Calculated properties

According to SevenNet-0+D3(BJ) (machine-learned potential), CdCSe3 [R-3c] has a shear modulus (Hill average) of 8.95 GPa, a Young's modulus (Hill average) of 25.23 GPa, an elastic constant C11 of 62.95 GPa, an elastic constant C12 of 46.87 GPa, an elastic constant C13 of 40.54 GPa and an elastic constant C33 of 47.72 GPa.

At the PET-OMAD-S (machine-learned potential) level, MoSiC2 [P63mc] shows a shear modulus (Hill average) of 75.69 GPa, a Young's modulus (Hill average) of 202.9 GPa, an elastic constant C11 of 318.2 GPa, an elastic constant C12 of 139.3 GPa, an elastic constant C13 of 142.7 GPa and an elastic constant C33 of 436.3 GPa.

According to PET-OMAD-S (machine-learned potential), GeSnSSe [R3m] has a shear modulus (Hill average) of 25.87 GPa, a Young's modulus (Hill average) of 65.26 GPa, an elastic constant C11 of 90.70 GPa, an elastic constant C12 of 27.36 GPa, an elastic constant C13 of 33.14 GPa and an elastic constant C33 of 52.92 GPa.

According to PBEsol, Al4SbP3 [P-43m] has a shear modulus (Hill average) of 40.51 GPa, a Young's modulus (Hill average) of 103.2 GPa, a highest zone-centre vibration of the computed cell of 404.9 cm⁻¹, an energy of mixing from AlSb and AlP in the F-43m structure of 57.70 meV/atom, a Poisson's ratio (Hill average) of 0.274 and a Vickers hardness (empirical estimate) of 6.116 GPa.

According to PBEsol, GaInN2 [R-3m] (uniaxially strained by +2% along [0001]) has a shear modulus (Hill average) of 90.06 GPa, a Young's modulus (Hill average) of 233.2 GPa, an elastic constant C11 of 327.5 GPa, an elastic constant C12 of 163.3 GPa and an elastic constant C13 of 79.63 GPa.

At the PET-OMAD-S (machine-learned potential) level, B1 strontium telluride shows a shear modulus (Hill average) of 20.37 GPa, a Young's modulus (Hill average) of 50.55 GPa, an elastic constant C11 of 80.71 GPa, an elastic constant C12 of 8.36 GPa, an elastic constant C44 of 13.60 GPa and a Poisson's ratio (Hill average) of 0.241.

According to PET-OMAD-S (machine-learned potential), ZnBeSeTe [R3m] has a shear modulus (Hill average) of 32.84 GPa, a Young's modulus (Hill average) of 83.23 GPa, an elastic constant C11 of 109.8 GPa, an elastic constant C12 of 36.64 GPa, an elastic constant C13 of 30.81 GPa and an elastic constant C33 of 120.0 GPa.

According to PET-OMAD-S (machine-learned potential), ilmenite magnesium titanate has a shear modulus (Hill average) of 87.32 GPa, a Young's modulus (Hill average) of 223.3 GPa, an elastic constant C11 of 320.8 GPa, an elastic constant C12 of 140.4 GPa, an elastic constant C13 of 90.26 GPa and an elastic constant C33 of 253.6 GPa.

At the PET-OMAD-S (machine-learned potential) level, Li3NaBr4 [Pm-3m] shows a shear modulus (Hill average) of 16.93 GPa, a Young's modulus (Hill average) of 42.24 GPa, a highest zone-centre vibration of the computed cell of 220.5 cm⁻¹, an energy of mixing from NaBr and LiBr in the Fm-3m structure of 26.53 meV/atom, a Poisson's ratio (Hill average) of 0.247 and a longitudinal speed of sound in a polycrystal of 3.801 km/s.

At the PET-OMat-S (machine-learned potential) level, Re2Ta [P-3m1] shows a shear modulus (Hill average) of 120.3 GPa, a Young's modulus (Hill average) of 316.4 GPa, an elastic constant C11 of 457.2 GPa, an elastic constant C12 of 220.3 GPa, an elastic constant C13 of 194.5 GPa and an elastic constant C33 of 431.9 GPa.

At the PBE level, zincblende boron phosphide shows a shear modulus (Hill average) of 162.6 GPa, a Young's modulus (Hill average) of 365.5 GPa, an elastic constant C11 of 340.0 GPa, an elastic constant C12 of 73.07 GPa, an elastic constant C44 of 185.7 GPa and a Poisson's ratio (Hill average) of 0.124. Experimentally, it has a shear modulus of 136 GPa, a Young's modulus of 324 GPa, a C11 of 315 GPa (zincblende), a C12 of 100 GPa (293 K), a C44 of 160 GPa (293 K) and a Poisson's ratio of 0.19.

At the PET-OMAD-S (machine-learned potential) level, YGaN2 [P-4m2] shows a shear modulus (Hill average) of 30.08 GPa, a Young's modulus (Hill average) of 84.05 GPa, an elastic constant C11 of 240.6 GPa, an elastic constant C12 of 70.75 GPa, an elastic constant C13 of 106.5 GPa and an elastic constant C33 of 177.7 GPa.

At the MACE-MPA-0 (machine-learned potential) level, Sc2Ni3S2 [R-3m] shows a shear modulus (Hill average) of 43.16 GPa, a Young's modulus (Hill average) of 111.0 GPa, an elastic constant C11 of 158.2 GPa, an elastic constant C12 of 57.27 GPa, an elastic constant C13 of 58.79 GPa and an elastic constant C33 of 120.4 GPa.

According to PBEsol, sphalerite zinc telluride (+1.5% (001) biaxial strain) has a shear modulus (Hill average) of 23.92 GPa, a Young's modulus (Hill average) of 61.70 GPa, an energy relative to the unstrained cell of 1.906 meV/atom, a Poisson's ratio (Hill average) of 0.290 and a longitudinal speed of sound in a polycrystal of 3.773 km/s. In the lab, unstrained ZnTe (F-43m) shows a shear modulus of 23.4 GPa, a Young's modulus of 61.3 GPa (bulk sample, nanoindentation), a Poisson's ratio of 0.3 and a longitudinal speed of sound of 3.8 km/s (298 K).

According to PET-OMat-S (machine-learned potential), MoTaN2 [Pmm2] has a shear modulus (Hill average) of 187.8 GPa, a Young's modulus (Hill average) of 478.8 GPa, a Poisson's ratio (Hill average) of 0.275, a longitudinal speed of sound in a polycrystal of 7.102 km/s, a transverse speed of sound in a polycrystal of 3.959 km/s and an elastic Debye temperature of 598.2 K.

According to LDA, InBNP [P3m1] has a shear modulus (Hill average) of 81.89 GPa, a Young's modulus (Hill average) of 206.9 GPa, an elastic constant C11 of 266.7 GPa, an elastic constant C12 of 77.08 GPa, an elastic constant C13 of 60.10 GPa and an elastic constant C33 of 396.1 GPa.

At the LDA level, rocksalt sodium fluoride shows a shear modulus (Hill average) of 37.08 GPa, a Young's modulus (Hill average) of 92.64 GPa, an elastic constant C11 of 134.9 GPa, an elastic constant C12 of 24.85 GPa, an elastic constant C44 of 28.32 GPa and a highest zone-centre vibration of the computed cell of 312.6 cm⁻¹. In the lab, it shows a shear modulus of 31.4 GPa (298 K, ultrasonic pulse superposition), a Young's modulus of 76 GPa, a C11 of 97 GPa (NaCl type, single crystal, 300 K), a C12 of 22.9 GPa (4.2 K) and a C44 of 28.2 GPa (single crystal).

According to MACE-MPA-0 (machine-learned potential), rocksalt lanthanum arsenide [Fm-3m] has a shear modulus (Hill average) of 42.79 GPa, a Young's modulus (Hill average) of 104.4 GPa, an elastic constant C11 of 145.5 GPa, an elastic constant C12 of 20.31 GPa, an elastic constant C44 of 33.03 GPa and a Poisson's ratio (Hill average) of 0.220.

At the PBEsol level, defect chalcopyrite cadmium indium selenide shows a shear modulus (Hill average) of 15.47 GPa, a Young's modulus (Hill average) of 39.43 GPa, an elastic constant C11 of 39.76 GPa, an elastic constant C12 of 21.88 GPa and an elastic constant C13 of 24.10 GPa.

According to PBEsol, Hg4SeS3 [P-43m] has a shear modulus (Hill average) of 15.04 GPa, a Young's modulus (Hill average) of 41.52 GPa, a highest zone-centre vibration of the computed cell of 260.8 cm⁻¹, an energy of mixing from HgS and HgSe in the F-43m structure of 3.943 meV/atom, a Poisson's ratio (Hill average) of 0.380 and a longitudinal speed of sound in a polycrystal of 3.179 km/s.

According to PBEsol, A15 V3As has a shear modulus (Hill average) of 116.7 GPa, a Young's modulus (Hill average) of 296.0 GPa, an elastic constant C11 of 392.2 GPa, an elastic constant C12 of 123.3 GPa, an elastic constant C44 of 106.1 GPa and a Poisson's ratio (Hill average) of 0.268.

At the PBEsol level, LiZnP (lithium zinc phosphide) [F-43m] shows a shear modulus (Hill average) of 55.03 GPa, a Young's modulus (Hill average) of 130.9 GPa, an elastic constant C11 of 135.4 GPa, an elastic constant C12 of 37.83 GPa and an elastic constant C44 of 59.65 GPa.

According to PET-OMAD-S (machine-learned potential), AgCuAl2 [R3m] has a shear modulus (Hill average) of 20.58 GPa, a Young's modulus (Hill average) of 57.81 GPa, an elastic constant C11 of 141.7 GPa, an elastic constant C12 of 82.21 GPa, an elastic constant C13 of 67.48 GPa and an elastic constant C33 of 191.6 GPa.

According to PET-OMAD-S (machine-learned potential), TiHf3C4 [Pm-3m] has a shear modulus (Hill average) of 158.2 GPa, a Young's modulus (Hill average) of 387.5 GPa, a highest zone-centre vibration of the computed cell of 592.8 cm⁻¹, an energy of mixing from TiC and HfC in the Fm-3m structure of 44.54 meV/atom, a Poisson's ratio (Hill average) of 0.225 and a longitudinal speed of sound in a polycrystal of 6.318 km/s.